DFT results

When La2PtTe (space group R-3m) is calculated with DFT-r2SCAN (remark: without LO-TO splitting), the highest Γ-point phonon frequency is 143 cm⁻¹.
We ran DFT-HSE06 on LaPdIrGe2 (space group I-4m2) and found that its mean atomic volume is 19.0 Å³ per atom.
When Sr4ZnAu (space group P4/mmm) is calculated with r²SCAN-L, the density of states N(E) averaged over approximately E_F ± 0.2 eV is 1.409 states/eV per atom.
We ran r²SCAN+D3(BJ) on S5Sn4 (space group I4/m) and found that its computed VBM–CBM gap is 0.00 eV.
When Pb4Se4SnTe (space group R3m) is calculated with r²SCAN+rVV10, the calculated density is 7.834 g cm⁻³, the mean nearest-neighbor separation is 3.067 Å, the length of lattice vector a is 4.370 Å and the mean bond length between the Pb site and its 6 nearest neighbours is 3.094 Å.
When ClI5P3Rh3 (space group P31m) is calculated with DFT (LDA), the mean atomic volume is 23.7 Å³ per atom.
When BiBr6CsLi2 (space group R-3) is calculated with MS1, the CBM effective mass is 0.96 m_0.
We ran DFT-PBEsol on GaLaPdY (space group Amm2) and found that its lowest zone-centre optic mode frequency (negative when imaginary) is 59.41 cm⁻¹, its e-ph coupling constant is 0.579 and its conduction-electron mean free path at 300 K is 2.758 nm.
In the lab, YSF (P63/mmc) shows a volume of 19.75 Å³/atom (diffraction). When yttrium sulfide fluoride (space group Pnma) is calculated with r²SCAN+D3(BJ)+SOC, the mean atomic volume is 19.0 Å³ per atom.
When Rb2NaP (space group P63/mmc) is calculated with rSCAN, the mean atomic volume is 33.8 Å³ per atom.
When ordered Ga0.5Al0.5P (space group P3m1) is calculated with DFT-r2SCAN, the length of lattice vector a is 3.852 Å, the unit-cell parameter c is 6.344 Å, the calculated density is 3.232 g cm⁻³, the mean nearest-neighbor separation is 2.363 Å, the shortest Ga–neighbor distance in the first coordination shell is 2.365 Å and the longest Ga–X distance (X = first-shell neighbor) is 2.371 Å.
When AlV2Zn5 (space group C222) is calculated with DFT-PBEsol, the density of states N(E) averaged over approximately E_F ± 0.4 eV is 0.737 states/eV per atom, the spin polarization ratio near the Fermi energy is -5.04 %, the max. Γ phonon freq. (computed cell) is 295.4 cm⁻¹ and the maximum site-projected spin moment is 1.793 μB.